First-principles data

PET-OMAD-S (machine-learned potential) predicts that trigonal InAl2AsSb2 [P3m1, #156] has a volume of 28.7 Å3/atom.
DFT-PBEsol predicts that tetragonal RuNiAl2 [P4/mmm, #123] has a volume of 12.6 Å3/atom.
PBE+D3(BJ) predicts that trigonal ordered HfSe1.5Te0.5 [P-3m1, #164] (P3m1 atomic arrangement with 12% mixed pairs) has a volume of 25.2 Å3/atom.
DFT-PBEsol gives hexagonal TiSiC2 [P6_3mc, #186] (-1% equibiaxial strain in (0001)) a volume of 11.4 Å3/atom.
PET-OMat-S (machine-learned potential) predicts that monoclinic PtPdNi2Si4 [Pm, #6] (+0.75% axial strain in the [010] direction) has a volume of 13.7 Å3/atom.
In the lab, GeTe (Fm-3m) shows a volume of 26.81 Å³/atom (diffraction). DFT-PBE predicts that rhombohedral GeTe has a volume of 27.9 Å3/atom.
DFT (LDA) gives trigonal SrMn2As2 [P-3m1, #164] (alternating spin-up and spin-down (11-20) planes) a volume of 18.9 Å3/atom.
DFT-PBEsol gives orthorhombic FeCoB2 [Imma, #74] a volume of 7.7 Å3/atom.
DFT (LDA) gives rhombohedral AlBN2 [R3m, #160] a volume of 8.0 Å3/atom.
DFT-PBE gives monoclinic ordered Sn0.5Si2.5Ge2C [Cm, #8] a volume of 18.7 Å3/atom.
DFT-PBE gives hexagonal Pb2CGe [P6_3mc, #186] (+3.6% axial strain in the [1-100] direction) a volume of 26.3 Å3/atom.
DFT-PBEsol predicts that trigonal ordered In0.5Ga0.5Sb [P3m1, #156] has a volume of 31.6 Å3/atom.